{"formula": "gallium selenide (GaSe)", "case": "neutral vacant Se site (Va_Se) in a sheet, 36-atom cell, Ga-rich", "xc": "GGA-PBE", "formation energy [eV]": 1.54}
{"formula": "SnGeS2Se2", "sg": "C2/m", "case": "sheet, 1 layer", "xc": "HSE06@PBE", "electron affinity [eV]": 5.39}
{"formula": "CdZnSe2", "sg": "R3m", "case": "(11-20) surface, 8.4 Å film", "xc": "GGA-PBE", "surface energy [J/m²]": 0.25}
{"formula": "SnSSe", "sg": "Imma", "case": "(110) facet, 10.6 Å film", "xc": "HSE06@PBE", "computed smallest direct gap [eV]": 1.364}
{"formula": "Zr2CSn MAX phase", "case": "substitutional Ga impurity at the Sn site (Ga_Sn), 12.5% Ga", "xc": "GGA-PBEsol", "density of states within about 0.4 eV of the Fermi level [states/eV per atom]": 0.368}
{"formula": "BaCd2CTe", "sg": "P3m1", "case": "(11-20) surface, 8.8 Å film", "xc": "GGA-PBE", "electron affinity [eV]": 3.19}
{"formula": "La5Sn3", "sg": "P63/mcm", "case": "neutral H interstitial, 32-atom cell, La-rich", "xc": "r²SCAN", "formation energy [eV]": -1.03}
{"formula": "Cd3Hg3S3TeSe2", "sg": "P31m", "case": "(10-10) facet, 6.4 Å film", "xc": "GGA-PBE", "electron affinity [eV]": 4.14}
{"formula": "MoSi3C4", "sg": "P3m1", "case": "(11-20) surface, 6.2 Å film", "xc": "GGA-PBEsol", "surface energy [J/m²]": 2.45}
{"formula": "scandium aluminate perovskite", "case": "(001) facet, 5.0 Å film", "xc": "GGA-PBE", "surface energy [J/m²]": 1.53}
{"formula": "V4Co4SnSi3", "sg": "P-43m", "xc": "GGA-PBE", "mean electron effective mass [electron masses]": 0.44}
{"formula": "Ti3VAl2C2", "sg": "P3m1", "case": "substitutional Ta impurity at the Ti site (Ta_Ti) (site 3 of 3), 1 in 12", "xc": "LDA", "remark": "doubtful: it includes the strain energy of another functional's geometry", "substitution energy [eV]": 0.29}
{"formula": "ZrAlC2", "sg": "P4/mmm", "case": "(110) facet, 6.8 Å film", "xc": "GGA-PBEsol", "mean distance to the nearest neighbour [Å]": 2.165, "distance between the film's outermost nuclei [Å]": 4.609, "shortest distance between two atoms [Å]": 2.044}
{"formula": "MgZn4O5", "sg": "I-4", "case": "(100) facet, 3.6 Å film", "xc": "r²SCAN", "computed smallest direct gap [eV]": 1.942, "experiment": "Zn0.8Mg0.2O (alloy, Fm-3m): smallest direct gap = 4.73 eV (film, abstract says band gap)"}
{"formula": "CdZnTe2", "sg": "R3m", "case": "(11-20) surface, 8.9 Å film", "xc": "PBE+D3", "ionization potential [eV]": 5.25}
{"formula": "HfZrTi2N4", "sg": "R-3m", "case": "(11-20) surface, 7.8 Å film", "xc": "PET-MAD-S 1.6 (machine-learned potential)", "surface energy [J/m²]": 2.96}